Simulation summary

zinc germanium dinitride [No. 160], at 5 GPa / GGA-PBEsol / lowest optical phonon at the zone centre (negative if imaginary) 116.7 cm⁻¹
RbTaF3 [No. 221], on the lattice of RbVF3 / MACE-MPA-0 (machine-learned potential) / bulk modulus 46 GPa
Mn2FePtNi4 [No. 25] / r²SCAN / net moment 1.64 μB/atom
RbAgF3 [Pm-3m], +1% uniaxial strain along [111] / DFT-LDA / density of states within about 0.2 eV of the Fermi level 0.257 states/eV per atom / energy relative to the unstrained cell 0.221 meV/atom / uniaxial stress, positive in tension 0.424 GPa
titanium(IV) oxide [No. 181] / PET-OMat-S (machine-learned potential) / volume 20.2 Å³/atom; vs experimental value: TiO2 (P42/mnm): volume 10.38 Å³/atom (diffraction)
Ag5CuBi2 [No. 25] / PET-MAD-S 1.6 (machine-learned potential) / lowest optical phonon at the zone centre (negative if imaginary) 28.34 cm⁻¹
ZnLu2O4 [No. 139] / GGA-PBEsol / density 9.584 g/cm³ / mean distance to the nearest neighbour 1.996 Å / lattice constant a 3.780 Å / lattice constant c 11.62 Å / mean distance from the Lu site to its first shell of neighbours 2.076 Å
NbMoN2 [No. 187] / WC (remark: doubtful: it includes the strain energy of another functional's geometry) / energy of formation -0.89 eV/atom
InGaNSb [No. 26], +2% uniaxial strain along [001] / PET-OMAD-S (machine-learned potential) / volume 21.1 Å³/atom
Co3Ni4Cu [No. 99], +2% uniaxial strain along [100] / PET-OMat-S (machine-learned potential) / energy relative to the unstrained cell 2.952 meV/atom / uniaxial stress, positive in tension 4.199 GPa
SrCu2O3 [Cmmm], -3.6% biaxial strain in the (010) plane / r²SCAN / lattice constant a 3.790 Å / lattice constant b 11.79 Å / lattice constant c 3.388 Å / density 5.762 g/cm³ / mean distance to the nearest neighbour 2.012 Å / shortest distance from Sr to its first shell of neighbours 2.542 Å; vs experimental value: SrCu2O3 (Cmmm): a = 3.93 Å (290 K, powder X-ray diffraction, on the paper's own axes)
Li4CuAsF3 [No. 191], at 4.5 GPa / revPBE / density of states within about 0.2 eV of the Fermi level 0.431 states/eV per atom
In4PAsSb2 [P3m1], -0.75% biaxial strain in the (0001) plane / r²SCAN / lattice constant a 4.400 Å / lattice constant c 14.67 Å / density 5.460 g/cm³ / mean distance to the nearest neighbour 2.677 Å / shortest distance from In to its first shell of neighbours 2.564 Å / longest distance from In to its first shell of neighbours 2.841 Å
L12 FePd3 [No. 221] / GGA-PBE / net moment 1.08 μB/atom; vs experimental value: saturation moment per atom 1 μB (Cu3Au type, approximate value)
Nb3W4Mo [No. 35] / vdW-DF / density of states within about 0.2 eV of the Fermi level 0.643 states/eV per atom
GaCu2Zn [No. 123], on the lattice of NiCu2Zn / r²SCAN / density of states within about 0.2 eV of the Fermi level 0.231 states/eV per atom / mean Fermi velocity 12.00 10⁵ m/s